Simulation summary

hafnium titanium tungsten oxide (Hf2TiWO8) in Pmmm, +2.4% uniaxial strain along [100], other dimensions held by MACE-MPA-0 (machine-learned potential) => total energy per atom referenced to zero strain 8.205 meV/atom, uniaxial stress (tension positive) 8.827 GPa
wurtzite AlN in P63mc by HSE06 => theoretical minimum direct band gap 5.353 eV; vs observed: band gap 6.2 eV (adamantine, 300 K)
IrCo intermetallic in R-3m, -0.75% biaxial strain in the (0001) plane by PW91 (remark: not the ground state) => N(E) within ~0.2 eV of EF 1.463 states/eV per atom, mean Fermi velocity ⟨vF⟩ 3.802 10⁵ m/s, spin polarization near the Fermi level -5.22 %, highest spin magnetic moment among all atomic sites 1.328 μB
GeSe, atomically thin sheet, +1.5% biaxial strain in its plane by HSE06@PBE => theoretical band gap 1.68 eV
magnesium tin oxide (MgSnO2) in P-6m2 by PBE => V/N 16.0 Å³/atom
LaYRu6Sn4 intermetallic in P6/mmm by PBE (remark: doubtful) => net magnetic moment μ 0.18 Bohr magnetons per atom
LiAg2Tl in I4/mmm by r2SCAN => N(E) within ~0.2 eV of EF 0.302 states/eV per atom
rutile HfO2 in P42/mnm by WC => V/N 12.4 Å³/atom; vs observed: HfO2 (P21/c): volume 11.53 Å³/atom (diffraction)
barium titanium tin oxide (Ba2TiSnO6) in P4/mmm, +2.4% uniaxial strain along [001], other dimensions held by SCAN (remark: doubtful) => mh* (harmonic average over directions) 1.181 m_e
NaTl-type LiGa by PET-OMat-S (machine-learned potential) => formation energy from the elements -0.33 eV atom⁻¹; vs observed: formation enthalpy -0.36 eV per atom (by direct reaction calorimetry)
barium manganese antimonide (BaMnSb2) in I4/mmm, -1% biaxial strain in the (001) plane by PET-OMat-S (machine-learned potential) => V/N 30.2 Å³/atom; vs observed: unstrained BaMnSb2 (I4/mmm): volume 31.22 Å³/atom (diffraction)
barium strontium titanium oxide (BaSrTi2O6) in R3m, +1% biaxial strain in the (0001) plane by PET-OMat-S+D3(BJ) (machine-learned potential) => total energy per atom referenced to zero strain 2.531 meV/atom, average in-plane stress (tensile positive) 3.121 GPa
TaNbCN in P3m1 by PET-MAD-S 1.6 (machine-learned potential) => formation energy from the elements -1.00 eV atom⁻¹
Ga3AlSb4 in R3m by PET-OMat-S (machine-learned potential) => V/N 30.1 Å³/atom
GeSi7 in P-43m, -2% uniaxial strain along [111] by PBE => lowest zone-centre optic mode frequency (negative when imaginary) 114.5 cm-1
Zn2GeSiN4 in Pc, +1.5% biaxial strain in the (010) plane by PBEsol => theoretical band gap 2.50 eV